DFT results

TaBi2NaO6 in R3, under biaxial strain of -3% in the (10-10) plane by GGA-PBEsol → volume 13.8 Å³ per atom
Mg2In3GaO8 in R-3m, -2.4% biaxial strain in the (11-20) plane by GGA-PBEsol → volume 11.9 Å³ per atom
1T-SnS2, under biaxial strain of +1.6% in the (10-10) plane by BEEF-vdW → volume 26.2 Å³ per atom
CrTiC in P4/nmm by r2SCAN+rVV10 → volume 10.8 Å³ per atom
TaLaBa2O6 in C2/m by MACE-MPA-0 (machine-learned potential) → volume 16.6 Å³ per atom
ZnSe in P6222 by r²SCAN → volume 20.6 Å³ per atom [observed: ZnSe (F-43m): volume = 22.76 Å³/atom (diffraction)]
ordered PtSi0.25Ge0.75 in Pmm2 by LDA → volume 19.4 Å³ per atom
Nb5VAl2 in I4/mmm by r²SCAN → volume 16.9 Å³ per atom
NbPtSi in P4/nmm by LDA → volume 15.1 Å³ per atom [observed: NbPtSi (Pnma): volume = 15.00 Å³/atom (diffraction)]
In3Pd2CuY3 in P-6 by GGA-PBEsol → volume 20.9 Å³ per atom
Rh2BaGeAs in I4mm, under biaxial strain of +3% in the (001) plane by HSE06 → volume 21.9 Å³ per atom
NbRu2In in Fm-3m by PET-OMat-S (machine-learned potential) → volume 16.3 Å³ per atom
AgPt2V in P4/mmm by GGA-PBEsol → volume 14.8 Å³ per atom
RhTa in P2/m by r²SCAN → volume 15.7 Å³ per atom
Ga3In2P3As2 in R3m, under biaxial strain of +0.5% in the (11-20) plane by GGA-PBEsol → volume 23.4 Å³ per atom
InGa3Al4As8 in R3m by r²SCAN → volume 23.5 Å³ per atom